Simulation summary

Crystal & Space group & System & expt. & Method & Remark & Result \\
\hline
NiO$_{4}$Rh & P2/m, No. 10 & - & - & r2SCAN & - & formation enthalpy -0.9 eV atom⁻¹ \\
CsAuO2 & Cmcm & - & - & r2SCAN+rVV10 & - & formation enthalpy -0.9 eV atom⁻¹ \\
NaCl-type lutetium monotelluride & - & - & - & PBE & - & formation enthalpy -1.0 eV atom⁻¹ \\
B$_{2}$OsV$_{2}$ & P4/mbm, No. 127 & - & - & PBE & - & B$_{0}$ 301 GPa \\
Co$_{6}$FeGa & P$\bar{6}$m2, No. 187 & - & - & r2SCAN & - & formation enthalpy 0.0 eV atom⁻¹ \\
CuRb$_{2}$Se$_{4}$Ta & Fddd, No. 70 & - & - & r2SCAN & - & computed smallest direct band-gap energy E$_{g}$,dir 2.38 eV \\
anatase hafnia & I4$_{1}$/amd, No. 141 & - & HfO2 (monoclinic, P21/c): formation enthalpy -1144.7 kJ/mol (298 K) & PBE & - & formation enthalpy -3.5 eV atom⁻¹ \\
tungsten(III) chloride & R$\bar{3}$, No. 148 & element: W & - & PBEsol+U+V & - & average linear-response Hubbard U 3.12 eV; average metal–ligand intersite Hubbard V from linear response 0.21 eV; fraction of d character at the top of the valence band in PBEsol+U+V 60 % \\
Au$_{9}$Dy$_{4}$In$_{3}$ & Pm$\bar{3}$m, No. 221 & no spin & - & PBE & - & elastic shear modulus 20 GPa; Young's modulus of elasticity 56 GPa \\
O3-NaO$_{2}$Ti & R$\bar{3}$m, No. 166 & - & - & r2SCAN+U & - & atomic volume 11 A^3/atom \\
Be$_{2}$C$_{2}$Sc & P$\bar{3}$m1, No. 164 & - & - & r2SCAN & - & formation enthalpy -0.3 eV atom⁻¹ \\
Cl$_{2}$F$_{2}$KMn & C2/m, No. 12 & - & - & HSE06 & - & computed band gap E$_{g}$ 3.2 eV \\
KS$_{2}$Y & R3m, No. 160 & - & KS2Y (R-3m): band gap 4.01 eV (doped, band edge in photoluminescence excitation) & HSE06 & - & computed band gap E$_{g}$ 3.4 eV \\
Co$_{4}$GaY & Cmmm, No. 65 & - & - & r2SCAN & - & formation enthalpy -0.2 eV atom⁻¹ \\
CuLiO$_{2}$ & Fd$\bar{3}$m, No. 227 & - & - & r2SCAN & - & theoretical density 4.98 g cm⁻³; energy above the lowest-energy combination of other phases 23 meV atom⁻¹; crystal binding energy relative to isolated atoms 4.05 eV atom⁻¹ \\
CrAs2O7 & P1 & - & - & r2SCAN+U & the magnetic order is undecided & FM stabilisation energy against the most favourable competing order 0.5 meV per magnetic atom \\
Pd$_{6}$Rh$_{3}$Ru & P3m1, No. 156 & - & - & PBE & - & theoretical density 11.75 g cm⁻³; energy above the lowest-energy combination of other phases 33 meV atom⁻¹; crystal binding energy relative to isolated atoms 4.59 eV atom⁻¹; N(E$_{F}$) 1.91 per eV per atom \\
KS$_{2}$Tl & I$\bar{4}$m2, No. 119 & - & - & HSEsol & - & atomic volume 26 A^3/atom \\
CdS$_{4}$Tm$_{2}$ & Fd$\bar{3}$m, No. 227 & - & - & r2SCAN & 4f moments left out & net magnetization 0.0 μ_B/atom \\
Mn$_{3}$N$_{4}$P & I$\bar{4}$2m, No. 121 & - & - & r2SCAN & - & atomic volume 11 A^3/atom \\
Cr2GeO5 & C2/c & - & - & r2SCAN+U & - & largest atomic magnetic moment 2.33 μ_B; volume magnetization μ$_{0M}$ 0.00 T; FM stabilisation energy against the most favourable competing order -44 meV per magnetic atom \\
RaSe$_{3}$Zr & Pm$\bar{3}$m, No. 221 & - & - & GW (G0W0 from r2SCAN) & - & computed band gap E$_{g}$ 1.0 eV \\
Ce2Fe15Ga2 & R-3m & - & - & PBE & - & largest atomic magnetic moment 2.31 μ_B; volume magnetization μ$_{0M}$ 1.32 T; absolute spin polarisation at the Fermi level 4 % \\
CrH$_{3}$K & P6$_{3}$/mmc, No. 194 & - & - & r2SCAN & - & formation enthalpy -0.2 eV atom⁻¹ \\
calcite-type vanadium borate & - & - & volume 8.64 Å³/atom (diffraction) & HSE06 & - & atomic volume 9 A^3/atom \\
CaH$_{6}$LaMn & F$\bar{4}$3m, No. 216 & - & - & PBE & - & formation enthalpy -0.5 eV atom⁻¹ \\
defect chalcopyrite zinc thiogallate & I$\bar{4}$, No. 82 & - & - & HSEsol & - & atomic volume 20 A^3/atom \\
YHgBr3 & P-3 & - & - & HSE06 & - & computed smallest direct band-gap energy E$_{g}$,dir 1.78 eV \\
Ba$_{3}$Hf$_{2}$O$_{9}$Sn & P$\bar{3}$m1, No. 164 & - & - & an optimally tuned hybrid (PBE-based) & - & optimally tuned short-range exact-exchange fraction 24.9 %; Wannier spread Ω of the orbital used for tuning 1.46 Å² \\
matlockite-type lead fluoroiodide & - & - & - & PBE & - & net magnetization 0.0 μ_B/atom \\
GeLiNa$_{2}$ & F$\bar{4}$3m, No. 216 & - & - & r2SCAN & - & formation enthalpy -0.1 eV atom⁻¹ \\
Fe$_{6}$O$_{18}$Sr$_{5}$ & P$\bar{6}$m2, No. 187 & - & - & r2SCAN & - & theoretical density 5.15 g cm⁻³; energy above the lowest-energy combination of other phases 48 meV atom⁻¹; crystal binding energy relative to isolated atoms 5.12 eV atom⁻¹ \\